Q: What does DFT-PBE give for NaLiClI (space group #160)?
A: The lattice constant a is 4.157 Å, the lattice constant c is 20.43 Å, the density is 3.132 g/cm³, the mean distance to the nearest neighbour is 2.854 Å and the mean distance from Na to its 6 nearest neighbours is 3.028 Å.

Task: estimate the DFT-PBE result for SnPbSeS (space group P4/mmm).
Answer: formation energy -0.5 eV per atom

Task: estimate the DFT-PBE result for Ta4Si3Ge (space group #47) (remark: doubtful: it includes the strain energy of another functional's geometry).
Answer: formation energy -0.2 eV per atom

Q: What does DFT-PBE give for AlGaPSb (space group #6) (1/1 SL)?
A: The calculated band gap is 0.0 eV.

Q: What does DFT-PBEsol give for Li4Ag2BiSb (space group #115) (1/1 SL)?
A: The volume is 18 Å³ per atom.

Task: estimate the PET-OMat-S (machine-learned potential) result for Li2GaSb (space group Fm-3m).
Answer: formation energy -0.4 eV per atom

Task: estimate the DFT-r2SCAN result for TaNbTiCN2 (space group #1) (2/2 SL).
Answer: mean distance from Nb to its 3 nearest neighbours 2.116 Å

Task: estimate the rev-vdW-DF2 result for a sheet of SnBiSbTe4.
Answer: electron affinity 4.5 eV

Q: What does PBEsol+D3(BJ) give for MgSn2I3Br3 (space group #162) (2/2 SL)?
A: The hole mass (harmonic mean over directions) is 0.547 m_e.

Q: What does DFT-PBE give for CaC2-type barium peroxide?
A: The volume is 17 Å³ per atom.
When it is measured, the volume is 16.52 Å³/atom (diffraction).

Q: What does DFT (LDA) give for YAlSi (space group #63)?
A: The density of states within about 0.4 eV of the Fermi level is 0.292 states/eV per atom.

Task: estimate the r2SCAN+rVV10 result for AgAu (space group #123) (1/1 SL).
Answer: density of states within about 0.4 eV of the Fermi level 0.234 states/eV per atom, Drude plasma energy (mean over directions) 8.692 eV, Drude plasma energy (in the basal plane) 8.821 eV, Drude plasma energy (along c) 8.427 eV, resistivity times mean free path, ρλ (mean over directions) 9.231 10⁻¹⁶ Ω m² and resistivity times mean free path, ρλ (in the basal plane) 8.822 10⁻¹⁶ Ω m²
In experiments on Au0.5Ag0.5 (alloy, Fm-3m), the plasma energy is 9.02 eV (film, Drude term of a Drude plus two-critical-point model).